Calculated properties

When CoNiInSb (Pmn21) is calculated with PET-OMat-S (machine-learned potential), the θD from the mean sound velocity is 289.6 K.

When Eu2Zn2SiGe (P-6m2) (1 + 1 superlattice) is calculated with MACE-MPA-0 (machine-learned potential), the θD from the mean sound velocity is 264.2 K.

When HfIrSi (Pnma) is calculated with PET-OMAD-S (machine-learned potential), the θD from the mean sound velocity is 345.5 K. As measured, HfIrSi (Pnma) has a Debye temperature of 323 K (orthorhombic Co2Si-type, ceramic, calorimetric, low-temperature heat capacity).

We ran GGA-PBEsol on SnInCo (P4/nbm) (2/2 SL) and found that its θD from the mean sound velocity is 304.6 K.